Simulation summary

| Formula | Space group | observed | Method | Remark | Formation energy [eV/atom] |
|---|---|---|---|---|---|
| Na$_{2}$MgZnAs$_{2}$ | P-4m2 | - | r2SCAN | - | -0.55 |
| MgAg$_{2}$SnSe$_{4}$ | I-42m | - | HSE06 | - | -0.60 |
| ZrV$_{3}$C$_{4}$ | Pm-3m | - | WC | - | -0.44 |
| W$_{4}$SeS$_{3}$Te$_{4}$ | Pm | - | r2SCAN+rVV10 | - | -0.42 |
| YTl$_{2}$BiSe$_{3}$S | Pm | - | SevenNet-0 (machine-learned potential) | - | -0.94 |
| Zr$_{2}$PtPd | Cmmm | - | r2SCAN | - | -0.81 |
| W4NbC5 | Amm2 | - | HSE06 | - | -0.20 |
| Zr2Au3Ag | P4mm | - | PET-OMat-S (machine-learned potential) | - | -0.49 |
| Pt$_{2}$CuAl | P4/mmm | - | r2SCAN | - | -0.75 |
| LuMgPO | R-3m | - | PBEsol | - | -1.96 |
| Sn$_{3}$AsO$_{4}$F$_{3}$ | R3 | - | SevenNet-l3i5 (machine-learned potential) | - | -1.71 |
| rhombohedral KNbO3 | R3m | KNbO3 (orthorhombic perovskite, Amm2): formation enthalpy -1336 kJ/mol (powder, 298 K, oxide melt solution calorimetry with thermochemical cycle) | RPA@r2SCAN | - | -2.70 |
| Ti$_{6}$Ga$_{2}$N | P-3m1 | - | LDA | doubtful: it includes the strain energy of another functional's geometry | -0.83 |
| CaCdSn$_{2}$O$_{6}$ | Imm2 | - | SevenNet-0+D3(BJ) (machine-learned potential) | - | -1.96 |
| In$_{3}$AlSbAs$_{3}$ | Amm2 | - | HSE06 | - | -0.36 |
| ZnPdAu$_{6}$ | I4/mmm | - | SCAN | doubtful: it includes the strain energy of another functional's geometry | -0.14 |
| Sr$_{3}$SeTe$_{2}$ | P-3m1 | - | r2SCAN | - | -2.14 |
| CaGeTeSe | P2/m | - | r2SCAN | - | -0.98 |
| ZnSnTe$_{2}$ | R-3m | - | HSE06 | - | -0.26 |
| Zn$_{2}$HgSbI$_{3}$ | Pm | - | HSE06 | - | -0.49 |
| Ba$_{2}$Ga$_{2}$TaNbO$_{10}$ | P-1 | - | LDA | doubtful: it includes the strain energy of another functional's geometry | -3.00 |
| Mn$_{2}$HfGeN$_{4}$ | Cm | - | SevenNet-0 (machine-learned potential) | not the ground state | -0.27 |
| BaHgPH | P4/nmm | - | mBEEF | - | -0.49 |
| HgZn4Se3Te2 | Imm2 | - | PBEsol | - | -0.46 |